Calculated properties

PBEsol on HSE06 geometries run on α-alumina, vacancy on the Al sublattice, charge +3, spin 2, about C1 symmetry, nucleus: O with 4 Al at 1.89 to 2.05 Å, 4.46 Å from the atom with the most spin (remark: a lower, rearranged state exists; the state is in doubt; the ground state is unsure) finished: isotropic hyperfine interaction with the oxygen-17 nucleus = -5.98 MHz, ¹⁷O anisotropic HFCC A_aniso (A∥ = A_iso + 2A_aniso) = -10.2 MHz, C_Q(¹⁷O) = -2.27 MHz, site spin magnetisation (Voronoi-cell integration) = 0.253 electrons
transition-state theory on rev-vdW-DF2//r2SCAN+rVV10 run on clean (100) surface of TiN, reaction [C5H7O2]* + Hf(NMe2)4 → NMe2* + [C5H7O2]Hf(NMe2)3* (Hf(NMe2)4 = tetrakis(dimethylamido)hafnium) at a full inhibitor layer of acetylacetone (enol) (bound by Hacac → C5H7O2* + ½ H2; 3.4 per nm²), less one molecule per cell,, surface cell area 1.78 nm², p = 10 Pa (remark: not checked against measurements; other bonds change too; the product can fall back, so it assumes a further step that takes 1 s; with estimated vibrations) finished: log10(r_net / s⁻¹) per site at 150 °C, competing reactions neglected = -22.8, log10(r_net / s⁻¹) per site at 250 °C, competing reactions neglected = -21.5, log10(r_net / s⁻¹) per site at 350 °C, competing reactions neglected = -21.3
B3LYP-D4/C-PCM with no outer waters run on [Ti(C2H4NO2)2(OH)2] species in an aqueous medium, distorted octahedral, singlet, ligand bound by 2 amine N and 2 carboxyl O; ligand, in any protonation state: glycinate finished: length of the O–H bond to the most positive H atom = 0.969 angstrom, zero-point energy = 437.8 kJ/mol, co-ordination number of the titanium centre = 6
rev-vdW-DF2//r2SCAN+rVV10 run on bare W(110), tricarbonyl(cycloheptatriene)molybdenum adsorbed on a full inhibitor layer of aniline (bound by aniline → C6H6N* + ½ H2; 2.0 per nm²), less one molecule per cell,, 1.48 nm² cell (remark: not checked against measurements; the adsorbed molecule has taken so much charge that it has all but reacted) finished: adsorption energy of the intact molecule, negative when bound = -5.19 eV
r2SCAN ΔSCF on r2SCAN+rVV10 geometries run on α-cristobalite SiO2(101) slab terminated by 2.4 Me3SiO and 2.4 OH groups per nm² of surface, surface C atom (bonded to 3 H, and to C of the adsorbate; 1.1 Å below the adsorbate-free surface's top heavy atom) beside reacted acetylacetone (enol) (turned into C6H11O2 (with CH3 from the slab, on Si)), surface coverage 0.61 nm⁻² (remark: its lab check passed, but had no case like this; one of several forms of this termination; other products may be lower) finished: C 1s XPS peak position on a binding-energy scale zeroed at the adsorbate-free surface's vacuum level and calibrated with one measured line = 289.14 eV
RPBE//r2SCAN+rVV10 run on Br-covered Ir(111) (1.0 Br atoms per nm² on the terrace), etch step *IrBr2 + *Br → IrBr3(g) (the Ir is an adatom, and takes Br from the terrace), periodic surface cell, 1.02 nm² in area (remark: not checked against measurements; the product is barely a minimum) finished: reaction energy with the products still adsorbed = -0.08 eV
optB88-vdW//rev-vdW-DF2 run on MoO(CH2CHCH2) adsorbed on Mo(321) (remark: the same calculation in rev-vdW-DF2 missed its lab check) finished: formation energy ΔE_f with respect to solid molybdenum and gaseous CH4, H2O and H2 = -0.11 eV
ωB97M-V with measured sublimation enthalpies run on reaction Rh(acac)(CO)2(g) + 27/2 H2O2(g) → Rh(s) + 7 CO2(g) + 17 H2O(g), acac: acetylacetonate (remark: this method missed its lab check) finished: enthalpy change of the reaction at 298 K = -45.15 eV
RPBE run on aluminum (Al) (space group Fm-3m, #225), Mg–vacancy pair, lowest-energy structure on the migration pathway (remark: a rival form or path lies close; the same calculation in PBEsol missed its lab check) finished: defect relaxation volume = 0.9 Å^3
PBEsol on r2SCAN+rVV10 geometries run on 180° domain wall on (010) in ferroelectric orthorhombic Pca2_1 Hf0.5Zr0.5O2 with W substituted for Hf at the wall, wall propagation by O passage through the cation plane, tetragonal mode flipped with zero polar-layer shift (local Pbca stacking), (001)-layered cations, defect charge +2, located at (0, 0, 0) of the nonpolar prototype cell, areal defect density 1/(53 Å²) (remark: not checked against measurements; uncorrected for its images' field, which can attract the wall) finished: migration barrier for the domain-wall step through the defect, easier direction = 0.901 eV, activation energy for the domain wall to step through the defect (harder direction) = 0.918 eV, largest overall uphill energy for the domain wall to get past the defect, easier of the two directions = 1.006 eV, overall energy barrier for the domain wall to pass the defect, harder direction = 1.007 eV
HISS run on N on O's site in amorphous In-Ga oxide (In:Ga = 3:1), at an O site originally bonded to Ga at 1.81 Å, Ga at 1.99 Å, In at 2.10 Å (remark: a learned potential made the glass; not checked against measurements, and a related check on crystals missed; one site in one model; includes a lasting rearrangement of the glass) finished: E_c − ε(+/−) = 0.75 eV, ε(+/−) − E_v = 2.46 eV
ωB97M-V/SMD//B3LYP-D4 run on the third transition state in the aqueous cleavage of the Si-Ge bond of Si(GeH3)(OH)2-GeH3 (a cluster model of SiGe) by F⁻, 3 further explicit waters, etchant at 1 mol/L, associative path; at this point: H transfer finished: IAO charge on the central Si atom = 1.60 e, IAO atomic charge on the departing Ge atom = -0.10 e
r2SCAN+rVV10 run on single-layer GaSe topped by a parallel ZrS2 monolayer that slides to take the stacking sequence from AbbA BcA to AbbA CaB, bottom-up stacking notation, uppercase anions, strained into a commensurate 1×1 cell (remark: not checked against measurements) finished: unit cell length a = 3.715 angstrom, equi-biaxial in-plane strain ε_∥ in GaSe = -0.96 %, equi-biaxial in-plane strain ε_∥ in ZrS2 = 1.04 %, change in electrostatic potential difference across the slab (vacuum above minus vacuum below) = 50.8 mV, out-of-plane 2D switchable polarisation (magnitude of ΔP_z/2) = 0.225 pC/m, interlayer binding energy (in AbbA BcA stacking) = 16.01 meV/Å²
DFT (PBEsol) run on Te replacing Cu at the Σ5 [001](210) symmetrical tilt boundary of fcc Cu, boundary decorated with one Te atom per 0.14 nm², elongated along its normal at 0 K with the cross-section held fixed, bicrystal cell of 30 sites, smallest width 3.6 Å, interboundary distance 12 Å (remark: not checked against measurements; usually a few % past an instability) finished: ideal tensile strength (maximum normal stress) = 12.0 GPa
ωB97M-V//r2SCAN+rVV10 run on ZnEt2 adsorbed on hydroxylated β-Ga2O3(010), with 5.8 terminal OH and 5.8 bridging OH per nm², 0.73 intact molecules per nm² (remark: not checked against measurements) finished: energy of adsorption, negative when adsorption is favorable = -1.00 eV
r2SCAN meta-GGA run on GeTe (space group R3m), (11-20) surface, polar rhombohedral structure, 16.8 Å slab, with a stepped cut in a cell of 6.08 × 8.81 Å at 94° (remark: may be a surface state) finished: binding energy of the highest occupied state relative to the vacuum level = 4.79 eV
r2SCAN with semicore states run on amorphous oxide with a metal composition of In:Ga:Zn = 2:1:2, O atom (bonded to 2 In and 2 Ga at 1.95 to 2.31 Å), non-defective cell, melt-quench realization 1 (remark: such values missed their lab check; a learned potential made the glass; the sign means little, as η is near 1) finished: C_Q (e²qQ/h) of ¹⁷O = 1.83 MHz
TASK on r2SCAN geometries run on Si (Fd-3m) with Tl on 1.56% of the Si sites (7.7×10²⁰ cm⁻³), periodic array of neutral dopants, at the undoped r2SCAN lattice, no spin-orbit coupling (remark: not checked against measurements) finished: impurity scattering potential for holes (rms matrix element times cell volume) at q = 0.58 Å⁻¹ and 0.29 eV from the valence band edge = 150 eV Å³
PBE0-D3(BJ)//ωB97X-D3(BJ) run on dissociative ionization of gaseous Rh(C2H4)(CO) to Rh(C2H4)⁺ + CO + 2e⁻ by electron impact (remark: not checked against measurements) finished: E_th (thermochemical, 0 K) = 8.97 eV
rev-vdW-DF2 run on H-transfer step from adsorbed CHCCC to the Ru(10-15) surface, CHCCC* → CCCC* + H* finished: d(C–H) at the transition state for the bond being cleaved = 1.56 angstrom, absolute value of the transition-state imaginary frequency, frozen slab = 819 cm⁻¹, net charge on the adsorbate at the saddle point (Bader partitioning) = -1.47 e, ΔE_ZPE‡ for the forward reaction = -0.15 eV
r2SCAN+rVV10 run on hydroxyl-covered monoclinic ZrO2(-111) with a bridging OH density of 4.5 × 10¹⁴ cm⁻², C atom (in C12H33HfN4; bonded to 3 H and N; one of 4 alike) of reacted Hf(NEtMe)4 (turned into C12H33HfN4 (with H from the slab, on O and Zr)), surface coverage 0.75 nm⁻² (remark: other products may be lower) finished: C-H bond length (min) = 1.09 angstrom, length of the longest carbon–hydrogen bond = 1.10 angstrom, C-N bond distance = 1.46 angstrom, vertical position with respect to the top non-H surface atom prior to adsorption = 4.7 angstrom
ωB97X-D3(BJ) run on gas-phase ligand exchange CoCp(CO)2 + AlH3 → CoH(CO)2 + AlH2Cp finished: first reactant's reacting Co–C bond length = 2.06 angstrom, Mayer's bond order for the reacting cobalt-carbon bond in the first-listed reactant = 2.08, net charge on the Co atom in reactant 1 by Hirshfeld partitioning = 0.00 e, length of the reacting Al–H bond in the second reactant = 1.59 angstrom, MBO(Al–H) for the reacting bond in the second reactant = 0.95, q_Hirshfeld(Al) in reactant 2 = 0.49 e
ωB97M-V//ωB97X-D3(BJ) run on gas-phase dissociation ScCl3(SMe2)⁻ → ScCl2(SMe2) + Cl⁻ (remark: not checked against measurements) finished: dissociation energy at 0 K = 2.59 eV
rev-vdW-DF2 run on orthorhombic black phosphorus finished: average volume per atom = 19.3 Å³/atom; vs experimental value: volume 19.03 Å³/atom (293 K, diffraction)